Simulation summary

Within GFN1-xTB (tight binding), ordered Ga₀.₅Al₀.₅As in P4̄m2 ((001) biaxial strain, ε = -1.5%) is found to have a volume of 22.5 Å³/atom.
Within SevenNet-0 (machine-learned potential), CsRbSiBrI₅ in Imm2 ((001) biaxial strain, ε = +1.6%) is found to have a volume of 42.7 Å³/atom.
AuYH₄ in Cmmm (at p = 4.5 GPa) was studied in DFT-LDA, where its volume equals 9.7 Å³/atom.
bcc Ir was studied in SCAN (remark: doubtful: the cell isn't fully relaxed), where its volume equals 14.4 Å³/atom. Experiment gives Ir (Fm-3m) a volume of 14.15 Å³/atom (diffraction).
KRbInAgCl₆ in F4̄3m was studied in r²SCAN, where its volume equals 28.0 Å³/atom.
Within PET-OMat-S (machine-learned potential), ZrTi3Si4 in Pm (-2% biaxial strain in the (001) plane) is found to have a volume of 15.4 Å³/atom.
ordered ZnSe₀.₂₅Te₀.₇₅ in R3m (+1.5% uniaxial deformation along [0001]) was studied in Stillinger-Weber (force field), where its volume equals 27.1 Å³/atom.
Within GGA-PBEsol, YCl₃ in P6₃/m (at p = 2 GPa) is found to have a volume of 22.0 Å³/atom. In the lab, YCl3 (C2/m) at ambient pressure shows a volume of 31.05 Å³/atom (diffraction).